When HfNbO4 [P21/c] is calculated with r²SCAN (remark: has imaginary modes; without LO-TO splitting), the highest optical phonon frequency at Γ is 750 1/cm.
When PdP2S6 [C2] is calculated with r²SCAN+rVV10 (remark: without LO-TO splitting), the highest optical phonon frequency at Γ is 588 1/cm.
We ran r²SCAN on niobium arsenide [I41md] (remark: without LO-TO splitting) and found that its highest optical phonon frequency at Γ is 268 1/cm. In the lab, it shows a highest zone-centre phonon of 268.2 cm⁻¹ (non-centrosymmetric body-centred tetragonal (NbAs type), single crystal, 300 K, polarized micro-Raman).
We ran r²SCAN+rVV10 on Na3DyCl6 [P21/c] (remark: without LO-TO splitting) and found that its highest optical phonon frequency at Γ is 278 1/cm.
We ran r²SCAN+rVV10 on LaMgInSe3 [Cmcm] (remark: has imaginary modes; without LO-TO splitting) and found that its highest optical phonon frequency at Γ is 335 1/cm.
We ran r²SCAN+U on NiCoGeO4 [Imma] (remark: without LO-TO splitting) and found that its highest optical phonon frequency at Γ is 749 1/cm.
We ran r²SCAN+U on potassium vanadyl phosphate [P212121] (remark: without LO-TO splitting) and found that its highest optical phonon frequency at Γ is 1148 1/cm.
We ran PBEsol+U on β-copper pyrovanadate (remark: without LO-TO splitting) and found that its highest optical phonon frequency at Γ is 975 1/cm.
When TiRuSi [Pnma] is calculated with r²SCAN (remark: without LO-TO splitting), the highest optical phonon frequency at Γ is 437 1/cm.
When CaHf(AsO4)2 [I-4m2] is calculated with r²SCAN (remark: without LO-TO splitting), the highest optical phonon frequency at Γ is 920 1/cm.
We ran r²SCAN+U on ZnMnF6 [R-3] (remark: without LO-TO splitting) and found that its highest optical phonon frequency at Γ is 630 1/cm.
When Ag2Ti4O9 [C2/m] is calculated with r²SCAN (remark: without LO-TO splitting), the highest optical phonon frequency at Γ is 953 1/cm.
We ran r²SCAN on IrAsP [P21/c] (remark: without LO-TO splitting) and found that its highest optical phonon frequency at Γ is 496 1/cm.
We ran r²SCAN on Ca3V2O3S4 [P63] (remark: without LO-TO splitting) and found that its highest optical phonon frequency at Γ is 843 1/cm.
We ran r²SCAN+U on K2Zn4Mn2Si4O15 [Imm2] (remark: without LO-TO splitting) and found that its highest optical phonon frequency at Γ is 1060 1/cm.
When chalcopyrite-type silver iron sulfide is calculated with r²SCAN (remark: without LO-TO splitting), the highest optical phonon frequency at Γ is 368 1/cm.
When BaRu3O12 [R3c] is calculated with r²SCAN (remark: has imaginary modes; without LO-TO splitting), the highest optical phonon frequency at Γ is 967 1/cm.
When Tl2BeF4 [Pnma] is calculated with r²SCAN (remark: without LO-TO splitting), the highest optical phonon frequency at Γ is 835 1/cm.
When MgCr2Ge4O12 [C2] is calculated with r²SCAN+U (remark: without LO-TO splitting), the highest optical phonon frequency at Γ is 928 1/cm.
We ran r²SCAN+U on Ca2ZrMoO6 [P-1] (remark: has imaginary modes; without LO-TO splitting) and found that its highest optical phonon frequency at Γ is 794 1/cm.
When KSmP4O12 [C2/c] is calculated with r²SCAN (remark: without LO-TO splitting), the highest optical phonon frequency at Γ is 1352 1/cm.
When yttrium scandate [Imma] is calculated with r²SCAN (remark: has imaginary modes; without LO-TO splitting), the highest optical phonon frequency at Γ is 704 1/cm.
When lithium cobalt phosphate [Pnma] is calculated with r²SCAN+U (remark: without LO-TO splitting), the highest optical phonon frequency at Γ is 1133 1/cm.
We ran r²SCAN on NaPO3NH3 [P63] (remark: without LO-TO splitting) and found that its highest optical phonon frequency at Γ is 3085 1/cm.
When CrP2O8 [C2/c] is calculated with r²SCAN (remark: without LO-TO splitting), the highest optical phonon frequency at Γ is 1115 1/cm.
We ran r²SCAN on Er3Cu4Si4 [Immm] (remark: without LO-TO splitting) and found that its highest optical phonon frequency at Γ is 407 1/cm.
When KMnP [P4/nmm] is calculated with r²SCAN+rVV10 (remark: without LO-TO splitting), the highest optical phonon frequency at Γ is 297 1/cm.
When Ba2HfVO6 [I4/mmm] is calculated with r²SCAN+U (remark: without LO-TO splitting), the highest optical phonon frequency at Γ is 782 1/cm.
We ran r²SCAN+rVV10 on LiMnO4·3H2O [P63mc] (remark: without LO-TO splitting) and found that its highest optical phonon frequency at Γ is 3640 1/cm.
When TeSO4 [Ima2] is calculated with r²SCAN (remark: has imaginary modes; without LO-TO splitting), the highest optical phonon frequency at Γ is 966 1/cm.
When In2AlCrS6 [C2/c] is calculated with r²SCAN (remark: without LO-TO splitting), the highest optical phonon frequency at Γ is 390 1/cm.
When MgFeGaO4 [Imma] is calculated with r²SCAN+U (remark: without LO-TO splitting), the highest optical phonon frequency at Γ is 679 1/cm.